Computed values

Task: estimate the HSE06+BSE result for rhombohedral zinc hexafluorozirconate in R-3, No. 148 (uniaxially strained by -1.6% along [0001]).
Answer: Eb^exc of the direct-exciton ground state 2.593 eV, excitation energy of the lowest-lying bright excitonic state 6.567 eV and index of refraction n at a wavelength of 589 nm accounting for electron-hole attraction 1.532

Task: estimate the DFT (r2SCAN) result for trigonal InGa2Al3Sb6 in P3m1, No. 156 ((11-20) in-plane biaxial strain of +2%).
Answer: theoretical direct gap Eg,dir 0.167 eV

Q: What does hybrid DFT (HSE06) give for orthorhombic manganese monoxide in Cmc21, No. 36?
A: The highest spin moment of any atom is 4.218 μB.
Experiment gives MnO (Fm-3m) an ordered moment of 4.79 μB (for Mn).

Q: What does SOGGA11 give for trigonal Ti3PtZn2 in P-3m1, No. 164?
A: The V/N is 16.3 Å^3/atom.

Q: What does DFT (r2SCAN) give for rhombohedral Ga6Si5 in R-3c, No. 167 (remark: without LO-TO splitting)?
A: The highest optical phonon frequency at Γ is 426 1/cm.

Q: What does SCAN+rVV10 give for trigonal Na6OTe2 in P-3m1, No. 164?
A: The V/N is 22.7 Å^3/atom.

Task: estimate the DFT-LDA result for CaF2-type iron disilicide ((111) in-plane biaxial strain of -0.5%).
Answer: lowest q = 0 optical phonon frequency ν_opt (minus sign if imaginary) 314.1 1/cm

Q: What does DFT-LDA give for rhombohedral MgTl2O2 in R-3m, No. 166?
A: The V/N is 15.8 Å^3/atom.

Task: estimate the DFT (r2SCAN) result for triclinic MgHgSn2As3P in P1, No. 1.
Answer: lowest q = 0 optical phonon frequency ν_opt (minus sign if imaginary) 40.28 1/cm

Q: What does r2SCAN+rVV10 give for KYIn2Cl6 in R3 (remark: doubtful: it relaxed to a cell whose proportions differ from the given one's by over 8%)?
A: The V/N is 30.6 Å^3/atom.

Q: What does vdW-DF-cx+U give for orthorhombic cuprous chromite in Cmcm, No. 63?
A: The highest spin moment of any atom is 2.957 μB.
In experiments on CuCrO2 (R-3m), the ordered moment is 2.8 μB (single crystal, for Cr, 5 K, neutron diffraction).

Task: estimate the GW (G0W0 from HSE06) result for orthorhombic In3AlAs2Sb2 in Pmm2, No. 25.
Answer: theoretical direct gap Eg,dir 0.649 eV

Q: What does r2SCAN+rVV10 give for Sn3S5Te in P3m1 (on the lattice of Zr3S5Te)?
A: The theoretical bandgap energy is 0.00 eV.

Q: What does hybrid DFT (HSE06) give for CuBiS2 in Pnma (at 4.5 GPa)?
A: The theoretical direct gap Eg,dir is 1.563 eV.
Experiment gives CuBiS2 (Pnma) at ambient pressure a band gap of 1.65 eV (approximate value).

Q: What does PBEsol+D3 give for Cu3SbSe4 in I-42m?
A: The mean density of states in a window of roughly ±0.2 eV centred on EF is 0.308 states/eV per atom.

Task: estimate the DFT (PBEsol) result for cubic W2CrFe in Fm-3m, No. 225 (in the unit cell of Ta2CrFe).
Answer: magnetic moment per atom 0.44 μ_B/atom

Q: What does DFT (r2SCAN) give for tetragonal Sr4BiTeSBr in I-4m2, No. 119?
A: The theoretical bandgap energy is 1.34 eV.

Task: estimate the DFT (PBEsol) result for α-V2O5 in Pmmn (-3% biaxial strain in the (100) plane).
Answer: V/N 12.2 Å^3/atom
When unstrained V2O5 (Pmmn) is measured, the volume is 12.91 Å³/atom (diffraction).

Task: estimate the r2SCAN+rVV10 result for trigonal TiMoSeTe3 in P3m1, No. 156.
Answer: V/N 25.3 Å^3/atom

Task: estimate the DFT (r2SCAN) result for orthorhombic Ca2MgPd2 in Immm, No. 71 ((001) in-plane biaxial strain of +0.8%).
Answer: maximum first-shell bond length around calcium 3.791 angstrom and strain component in the direction normal to (001) -0.717 %

Task: estimate the DFT (PBEsol) result for trigonal Pd3AgCu2 in P-3m1, No. 164.
Answer: in-plane ρλ product 7.181 10⁻¹⁶ Ω m², product of resistivity and electron mean free path along the c direction 13.01 10⁻¹⁶ Ω m², isotropic Poisson ratio (VRH) 0.344, speed of sound (longitudinal, polycrystalline) 4.832 km/s, S-wave velocity of the polycrystalline material 2.355 km/s and Debye temperature ΘD from the average sound velocity 327.6 K

Task: estimate the DFT (r2SCAN) result for β-cristobalite silicon dioxide in I-42d, No. 122 ((110) in-plane biaxial strain of +1.5%) (remark: without LO-TO splitting).
Answer: highest optical phonon frequency at Γ 1137 1/cm
Measurements on unstrained SiO2 (rutile (stishovite), P42/mnm) find a highest zone-centre phonon of 967 cm⁻¹ (Raman scattering).

Q: What does DFT (r2SCAN) give for orthorhombic In3AlP3As in Amm2, No. 38 ((010) in-plane biaxial strain of +2.4%)?
A: The maximum first-shell bond length around aluminum is 2.539 angstrom and the strain component in the direction normal to (010) is -1.446 %.

Task: estimate the DFT (PBEsol) result for CoNi5 in P-62m (on the lattice of CoPd5) (remark: without LO-TO splitting).
Answer: highest optical phonon frequency at Γ 113 1/cm

Task: estimate the DFT (r2SCAN) result for orthorhombic Ti2TaAu in Ama2, No. 40 (in the unit cell of Ti2VAu) (remark: doubtful: the average over energy may be far from the value at the Fermi level itself, and can even change the other way).
Answer: mean density of states in a window of roughly ±0.2 eV centred on EF 0.604 states/eV per atom

Task: estimate the HISS+SOC result for tetragonal Na2LiInI4 in I4/mmm, No. 139.
Answer: lowest q = 0 optical phonon frequency ν_opt (minus sign if imaginary) -111.0 1/cm

Q: What does vdW-DF-cx give for tetragonal TiCu2Al3 in P4/mmm, No. 123?
A: The E_form is -0.28 eV atom⁻¹.

Q: What does DFT (PBEsol) give for tetragonal Mo5RhAl2 in P-4m2, No. 115?
A: The lowest q = 0 optical phonon frequency ν_opt (minus sign if imaginary) is 124.1 1/cm, the ρab (phonon-limited, 300 K) is 39.18 μΩ cm, the c-axis electron-phonon resistivity at room temperature is 44.53 μΩ cm, the electron-phonon coupling constant λ is 0.619 and the electronic mean free path ℓ at room temperature is 3.392 nm.

Q: What does DFT (PBEsol) give for orthorhombic Cu2CdSiS4 in Pmn21, No. 31 (at 7.5 GPa)?
A: The static εr is 9.8.

Q: What does DFT (r2SCAN) give for CaY2SnO6 in R3?
A: The V/N is 13.9 Å^3/atom.

Task: estimate the BEEF-vdW result for orthorhombic TaNbMo8 in Cmmm, No. 65.
Answer: mean density of states in a window of roughly ±0.2 eV centred on EF 0.506 states/eV per atom

Q: What does DFT (PBEsol) give for tetragonal Y2CuZn in P4/mmm, No. 123?
A: The theoretical bandgap energy is 0.00 eV.